{"formula": "MnFePtNi", "sg": "Pmmm, orthorhombic", "case": "under biaxial strain of +2% in the (100) plane, other dimensions fixed", "xc": "MACE-MPA-0 (machine-learned potential)", "remark": "not the ground state", "energy relative to the unstrained cell [meV/atom]": 12.61, "mean in-plane stress, positive in tension [GPa]": 7.291}
{"formula": "Al3InP4", "sg": "P-43m, cubic", "xc": "GFN1-xTB (tight binding)", "remark": "without LO-TO splitting", "highest zone-center phonon [cm⁻¹]": 361}
{"formula": "fluorite-type tin(IV) oxide", "xc": "rigid-ion Morse (force field)", "energy relative to the P63/mmc structure [meV/atom]": -213.8}
{"formula": "InBPSb", "sg": "R3m", "xc": "r2SCAN meta-GGA", "remark": "without LO-TO splitting", "highest zone-center phonon [cm⁻¹]": 681}
{"formula": "NiAl", "sg": "P-3m1", "case": "on the lattice of TiAl", "xc": "DFT (PBEsol)", "density of states within about 0.2 eV of the Fermi level [states/eV per atom]": 0.780, "mean Fermi velocity [10⁵ m/s]": 3.668, "Drude plasma energy (mean over directions) [eV]": 4.995, "Drude plasma energy (in the basal plane) [eV]": 4.559, "Drude plasma energy (along c) [eV]": 5.771, "resistivity times mean free path, ρλ (mean over directions) [10⁻¹⁶ Ω m²]": 10.05}
{"formula": "Ta4CoP", "sg": "P4/mcc", "xc": "DFT (PBE)", "lattice constant a [Å]": 6.147, "lattice constant c [Å]": 4.981}
{"formula": "Ti2S3Te", "sg": "P3m1, trigonal", "case": "ε_biax = +2% in the (0001) plane", "xc": "PBE+D3(BJ)", "density of states within about 0.2 eV of the Fermi level [states/eV per atom]": 0.637, "energy relative to the unstrained cell [meV/atom]": 6.578, "mean in-plane stress, positive in tension [GPa]": 2.606}
{"formula": "WMo2Al", "sg": "Ama2, orthorhombic", "case": "+2.4% [001] uniaxial strain, lateral dimensions fixed", "xc": "DFT (PBEsol)", "theoretical band gap [eV]": 0.00}
{"formula": "T-lanthanum copper oxide", "sg": "I4/mmm, tetragonal", "xc": "PET-MAD-S 1.6 (machine-learned potential)", "volume [Å³ per atom]": 13.3, "experiment": "La2CuO4 (Cmce): volume = 13.63 Å³/atom (diffraction)"}
{"formula": "LiAgFe2O4", "sg": "Imma, orthorhombic", "xc": "PBE+U", "magnetic moment [μB per atom]": 0.00}
{"formula": "YLuAl2O6", "sg": "I-42m, tetragonal", "case": "at 20 GPa", "xc": "r2SCAN meta-GGA", "volume [Å³ per atom]": 9.2}
{"formula": "NbTiN2", "sg": "P-6m2", "xc": "DFT (PBEsol)", "resistivity times mean free path, ρλ (in the basal plane) [10⁻¹⁶ Ω m²]": 15.61, "resistivity times mean free path, ρλ (along c) [10⁻¹⁶ Ω m²]": 6.758}
{"formula": "Co2AlNi", "sg": "P-6m2, hexagonal", "xc": "LAK", "remark": "doubtful: it includes the strain energy of another functional's geometry", "formation energy [eV per atom]": -0.03}
{"formula": "Cd7S2Se5", "sg": "Immm, orthorhombic", "case": "ordered Immm structure with 29% unlike-atom pairs", "xc": "DFT (PBE)", "density [g/cm³]": 6.467, "mean distance to the nearest neighbour [Å]": 2.803, "lattice constant a [Å]": 4.000, "lattice constant b [Å]": 5.686, "lattice constant c [Å]": 28.13}
{"formula": "MnFe2", "sg": "C2/m, monoclinic", "xc": "DFT-LDA", "theoretical band gap [eV]": 0.00}
{"formula": "PbZnSSe", "sg": "P3m1, trigonal", "case": "ε_[1-100] = -0.75%, uniaxial", "xc": "PBE+D3(BJ)", "remark": "doubtful: the gap is so narrow that the bands may be inverted", "electron effective mass [electron masses]": 0.11}
{"formula": "In3Ga3B2N8", "sg": "P3m1", "xc": "DFT (PBE)", "volume [Å³ per atom]": 11.9}
{"formula": "Mg4S2SeTe", "sg": "P3m1, trigonal", "xc": "MACE-MPA-0 (machine-learned potential)", "elastic constant C44 [GPa]": 13.78, "Poisson's ratio (Hill average)": 0.345, "longitudinal speed of sound in a polycrystal [km/s]": 4.922, "transverse speed of sound in a polycrystal [km/s]": 2.392, "elastic Debye temperature [K]": 267.0}
{"formula": "TiSiC2", "sg": "R3m, rhombohedral", "case": "under biaxial strain of +2% in the (0001) plane, other dimensions fixed", "xc": "HSEsol", "theoretical band gap [eV]": 2.05}
{"formula": "A15 V3Ge", "case": "ε_[001] = +1.5%, uniaxial", "xc": "PET-OMat-S (machine-learned potential)", "energy relative to the unstrained cell [meV/atom]": 0.932, "uniaxial stress, positive in tension [GPa]": 1.645}
{"formula": "NbPO5", "sg": "P4/nmm", "case": "+2.25% shear strain between [001] and [100]", "xc": "PET-OMAD-S (machine-learned potential)", "energy relative to the unstrained cell [meV/atom]": 0.752, "shear stress [GPa]": 0.853}
{"formula": "TaNb2PO10", "sg": "Pm, monoclinic", "xc": "TPSS", "remark": "doubtful: it includes the strain energy of another functional's geometry", "formation energy [eV per atom]": -2.27}
{"formula": "Sr3P2As4I4", "sg": "P3m1", "xc": "DFT (PBE)", "density of states within about 0.4 eV of the Fermi level [states/eV per atom]": 0.604}
{"formula": "In3PAs2", "sg": "I-4m2", "xc": "PET-OMAD-S (machine-learned potential)", "bulk modulus [GPa]": 56}
{"formula": "Sr2ZrTiO6", "sg": "P4/mmm, tetragonal", "xc": "DFT (PBE)", "volume [Å³ per atom]": 13.5}
{"formula": "Zr3Ge3N8", "sg": "C2", "case": "+1% biaxial strain in the (100) plane, other dimensions held", "xc": "DFT-LDA", "hole mass (harmonic mean over directions) [m_e]": 1.009}
{"formula": "Sn2FeNbO6", "sg": "Pmm2, orthorhombic", "xc": "WC", "magnetic moment [μB per atom]": 0.50}
{"formula": "Sn2ZrSe3Te3", "sg": "P3m1, trigonal", "xc": "PBE+D3(BJ)", "density [g/cm³]": 6.380, "mean distance to the nearest neighbour [Å]": 2.794, "lattice constant a [Å]": 3.895, "lattice constant c [Å]": 18.79, "mean distance from the Zr site to its 6 nearest neighbours [Å]": 2.801}
{"formula": "Mo2S3Se", "sg": "P3m1, trigonal", "case": "ε_biax = +3% in the (0001) plane", "xc": "PBE+D3(BJ)", "remark": "doubtful: the gap is so narrow that the bands may be inverted", "hole mass (harmonic mean over directions) [m_e]": 0.637}
{"formula": "HfGeO4 (hafnium germanate)", "sg": "P-4m2, tetragonal", "xc": "MACE-MPA-0 (machine-learned potential)", "remark": "without LO-TO splitting", "highest zone-center phonon [cm⁻¹]": 708}
{"formula": "NbMnCoAl", "sg": "F-43m, cubic", "case": "ε_biax = -1% in the (001) plane", "xc": "PW91", "remark": "without LO-TO splitting", "highest zone-center phonon [cm⁻¹]": 332}
{"formula": "Sn2SeTe", "sg": "R-3m, rhombohedral", "xc": "SevenNet-0 (machine-learned potential)", "shear modulus (Hill average) [GPa]": 18.18, "Young's modulus (Hill average) [GPa]": 46.92, "elastic constant C11 [GPa]": 60.02, "elastic constant C12 [GPa]": 17.98, "elastic constant C13 [GPa]": 32.35, "elastic constant C33 [GPa]": 50.90}